[LDA (VWN)] 1T-platinum(IV) sulfide: calculated smallest direct gap = 0.739 eV
[GW (G₀W₀@PBE)] TiAsCl (P3m1, No. 156), (0001)-plane biaxial strain: +3%: calculated smallest direct gap = 1.591 eV
[PBE] Ti2PbCaO6 (P4/mmm, No. 123): calculated smallest direct gap = 2.056 eV
[PBEsol] Ruddlesden-Popper ZrSr2O4, (001)-plane biaxial strain: -4.5%: calculated smallest direct gap = 3.661 eV
[r2SCAN] YNaAsBr (R3m, No. 160), at 6 GPa: calculated smallest direct gap = 2.285 eV
[HSE06] MoWS4, nanosheet, biaxial in-plane strain ε = -1.5%: calculated smallest direct gap = 2.399 eV
[PBE] disodium sulfide (P6_3/mmc, No. 194), at 8 GPa: calculated smallest direct gap = 2.298 eV
[HSEsol] marcasite-type iron diselenide (Pnnm, No. 58): calculated smallest direct gap = 1.971 eV
[PBE+D3(BJ)] Sn2S3Se (P3m1, No. 156), strained +2.25% in shear between [11-20] and [1-100]: calculated smallest direct gap = 1.048 eV
[HSE03] Sn2S3Te (R-3m, No. 166), uniaxial [11-20] strain of -2% (remark: doubtful: the step to a band edge, which was taken from another method's bands, may not hold here): calculated smallest direct gap = 0.464 eV
[PBE0@PBE] tetragonal SrHfO3 (I4/mcm): calculated smallest direct gap = 6.726 eV; vs lab value: SrHfO3 (Pnma): band gap = 6.1 eV (film, spectroscopic ellipsometry)
[HSE06@PBE] PtZrS2Se2, nanosheet, ε_xx = +4.5%, other strain components zero, x ∥ shortest lattice vector: calculated smallest direct gap = 1.786 eV
[PBEsol] Al2LuLaO6 (I-42m, No. 121), uniaxial [110] strain of +1%: calculated smallest direct gap = 3.810 eV
[GFN1-xTB (tight binding)] rutile titania: calculated smallest direct gap = 1.492 eV; vs lab value: smallest direct gap = 3.2 eV (rutile)
[PBE] TiSnPb2O6 (P4mm, No. 99), uniaxial [110] strain of +2.4%: calculated smallest direct gap = 2.035 eV
[PBE] ScCsCl4 (P4_2/nmc, No. 137): calculated smallest direct gap = 4.619 eV
[HSE06] ZrTi3O8 (P-4m2), -1.2% biaxial strain in the (110) plane: calculated smallest direct gap = 3.697 eV
[GW (G₀W₀@PBE)] Ge3Si5 (P3m1, No. 156), (0001)-plane biaxial strain: -1%: calculated smallest direct gap = 1.091 eV
[HSE06] BAl3N4 (P-43m): calculated smallest direct gap = 4.653 eV
[rev-vdW-DF2] MgSnCd2O4 (Pmm2, No. 25), (001)-plane biaxial strain: -0.8%: calculated smallest direct gap = 1.713 eV
[HSE06] Si5Ge11 (P3m1, No. 156): calculated smallest direct gap = 0.804 eV
[r2SCAN] CdPbS2 (R3m, No. 160): calculated smallest direct gap = 1.710 eV
[GFN1-xTB (tight binding)] Mo3WSe8 (Pmm2), +1.5% biaxial strain in the (010) plane: calculated smallest direct gap = 1.097 eV
[PBEsol] Ge3Sn3N8 (R-3m, No. 166): calculated smallest direct gap = 0.505 eV
[HSE06@PBE] SnGeS2, sheet, +0.75% uniaxial strain in its plane, at right angles to a shortest lattice vector: calculated smallest direct gap = 2.065 eV
[WC] GaScN2 (R-3m, No. 166), same cell size and shape as ScInN2: calculated smallest direct gap = 1.518 eV
[PBE0@PBE] anhydrous lithium hydroxide (P4/nmm, No. 129), uniaxial [110] strain of -2.4%: calculated smallest direct gap = 6.944 eV
[HSE06@PBE] LiSe2O2Cl (Imm2, No. 44): calculated smallest direct gap = 1.923 eV
[LDA] orthorhombic GeS (Pnma), +3% biaxial strain in the (100) plane, other dimensions held: calculated smallest direct gap = 1.219 eV; vs lab value: unstrained GeS (Pnma): smallest direct gap = 1.59 eV (single crystal, 295 K, photoreflectance)
[PBE0] PtSnS4 (P3m1, No. 156), (0001)-plane biaxial strain: -0.8%: calculated smallest direct gap = 3.054 eV
[HSE06@PBE] In2GeSiO7 (Cm), +3% biaxial strain in the (001) plane: calculated smallest direct gap = 3.977 eV
[TPSS] Hf2N2Se (P-3m1, No. 164), same cell size and shape as Hf2N2S: calculated smallest direct gap = 1.824 eV